Calculated properties

Fe2Y in Fd-3m, cubic by DFT (PBEsol) => D_calc 7.386 g/cm3, mean nearest-neighbor separation 2.662 Å, unit cell dimension a 7.119 Å, average of the 16 shortest interatomic distances from the Y site 2.984 Å [observed: a = 7.35 Å (MgCu2 type, X-ray diffraction)]
Cd2Pb2SSe3 in P3m1 by DFT (PBEsol) => CBM effective mass 0.26 mₑ
NiSeO3 in Pnma, -4.5% biaxial strain in the (001) plane, other dimensions held by hybrid DFT (HSE06) (remark: not the ground state) => orientationally averaged effective hole mass (harmonic average) 2.937 mₑ, max. atomic spin moment ms 1.748 μ_B, strain energy 37.10 meV per atom, direction-averaged in-plane stress σip (positive for tension) -13.42 GPa [observed: unstrained NiSeO3 (Pnma): ordered moment = 2.11 μB (for Ni, 2.3 K, neutron powder diffraction)]
H2OPu2S in P-4m2, tetragonal by hybrid DFT (HSE06) (remark: doubtful) => computed band gap 0.80 eV
C10H10F6IN2P in C2/m, -1.5% biaxial strain in the (100) plane, other dimensions held by DFT (LDA) => CBM effective mass 2.33 mₑ
La2O7Si2 in P21, monoclinic by r2SCAN+D3(BJ) => CBM effective mass 1.31 mₑ
La2P2Pd in P63/mmc, hexagonal, at p = 1.5 GPa by hybrid DFT (HSE06) => computed band gap 0.00 eV
Ag2S4SbSn in P2/m, monoclinic by AM05 (remark: doubtful: it includes the strain energy of another functional's geometry) => formation energy from the elements -0.21 eV/atom